First-principles data

nickel cadmium antimonide (Ni4CdSb12) (space group Im-3) by r2SCAN+rVV10 → calculated band gap 0.0 eV
InSn2Ge4Te8 (space group P-1) by r2SCAN+rVV10 → calculated band gap 0.0 eV
NdNi4Cu (space group Cmmm) by r2SCAN meta-GGA (remark: 4f levels left out) → calculated band gap 0.0 eV
liberite (lithium beryllium silicate) by HSE06 hybrid DFT → calculated band gap 8.1 eV
LuBi7Ge6O24 (space group R3) by r2SCANh → calculated band gap 5.0 eV
YMg3Ga2 intermetallic (space group Immm) by r2SCAN meta-GGA → calculated band gap 0.0 eV
ordered GeSe0.5S0.5 (space group Pmc21) by HSE06 hybrid DFT → calculated band gap 1.5 eV [observed: GeSe0.5S0.5 (alloy, Pnma): band gap = 1.38 eV (polarised absorption and photoreflectance)]
yttrium carbodiimide (Y2(CN2)3) (space group R-3c) by HSE06 hybrid DFT → calculated band gap 5.2 eV
lead chromium oxide (Pb3CrO6) (space group Cmc21) by HSE06 hybrid DFT → calculated band gap 2.4 eV
Mg8Sc15AlO32 (space group R-3m) by PBE0 → calculated band gap 6.6 eV
Cs8CoAu8I16Br7 (space group P1) by HSE06 hybrid DFT → calculated band gap 0.3 eV
Li10SiP2S12 (space group P1) by HSE06 hybrid DFT → calculated band gap 3.8 eV
Cu2Al2Se3S (space group C2) by HSE06 hybrid DFT → calculated band gap 2.5 eV
sodium samarium telluride (NaSmTe2) (space group R-3m) by HSE06 hybrid DFT (remark: 4f levels left out) → calculated band gap 1.7 eV
TiGeTe4 (space group Cmc21) by HSE06 hybrid DFT → calculated band gap 0.7 eV
Cu2ZnGeTe2S2 (space group P1) by HSE06 hybrid DFT → calculated band gap 1.1 eV